{"compound": "nitratine (NaNO3)", "space_group": "R-3c, no. 167", "system": "ε_biax = -2% in the (0001) plane", "method": "GGA-PBE", "ε(0)": 5.4, "experiment": "unstrained NaNO3 (R-3c): static permittivity 6.85 (292 K, at 200 kHz)"}
{"compound": "Hf1 Mo2 W2 Zr1", "space_group": "Imm2, no. 44", "method": "vdW-DF-C09", "remark": "without LO-TO splitting", "ω_max(Γ) [1/cm]": 325}
{"compound": "Pt1 S2", "space_group": "P-3m1, no. 164", "system": "ε_biax = +1.6% in the (0001) plane", "method": "PET-MAD-S 1.6+D3(BJ) (machine-learned potential)", "remark": "doubtful: it relaxed to a cell whose proportions differ from the given one's by over 8%; without LO-TO splitting", "ω_max(Γ) [1/cm]": 342, "experiment": "Pt1 S2 (P-3m1): highest zone-centre phonon 343 cm⁻¹ (film, Raman)"}
{"compound": "B1 LaBi", "method": "PET-MAD-S 1.6 (machine-learned potential)", "Hill shear modulus [GPa]": 23.10, "Hill-averaged Young's modulus [GPa]": 58.09, "elastic stiffness constant C11 [GPa]": 97.89, "elastic stiffness constant C12 [GPa]": 10.86, "elastic stiffness constant C44 [GPa]": 14.69}
{"compound": "Cl2 Mn1", "space_group": "C2/m, no. 12", "system": "strained +0.75% in shear between [100] and [010]", "method": "rev-vdW-DF2", "net magnetic moment μ [μB per atom]": 0.00}
{"compound": "Cd1 Fe2 O6 Si1", "space_group": "P-3m1, no. 164", "method": "GGA-PBEsol", "density of states N(E) averaged over approximately EF ± 0.2 eV [states/eV per atom]": 0.445, "spin polarization near the Fermi level [%]": -60.29}
{"compound": "MgZn2In2O6", "space_group": "R3m", "system": "+0.8% biaxial strain in the (0001) plane", "method": "TPSS", "calculated minimum vertical band gap [eV]": 1.020}
{"compound": "antiperovskite Co3SnC", "system": "ε_biax = +1.2% in the (001) plane", "method": "GGA-PBE", "net magnetic moment μ [μB per atom]": 0.38}